DFT results

At the GGA-PBEsol level, KAlTe2 [I4/mcm, tetragonal] shows a heat of formation of -0.76 eV per atom.

According to GGA-PBEsol, Hf3CN [R3m, rhombohedral] has a heat of formation of -1.21 eV per atom.

At the SCAN level, La2AsTe [P4/mmm] (remark: doubtful: it includes the strain energy of another functional's geometry) shows a heat of formation of -1.76 eV per atom.

At the WC level, Mo2WAl9 [Fmmm] shows a heat of formation of -0.21 eV per atom.

According to PET-OMat-S (machine-learned potential), TaNi5 [Cmmm, orthorhombic] has a heat of formation of -0.24 eV per atom.

At the LDA level, Cu2Au7 [P-31m, trigonal] shows a heat of formation of 0.01 eV per atom.

At the HSE06 level, ordered Ga0.75Al0.25P0.25As0.75 [Amm2, orthorhombic] shows a heat of formation of -0.51 eV per atom.

At the optB86b-vdW level, B20 PtAl (remark: doubtful: it includes the strain energy of another functional's geometry) shows a heat of formation of -1.04 eV per atom. In the lab, it shows a formation enthalpy of -199.9 kJ/mol, or -1.036 eV/atom (quoted from the de Boer and Pretorius compilations).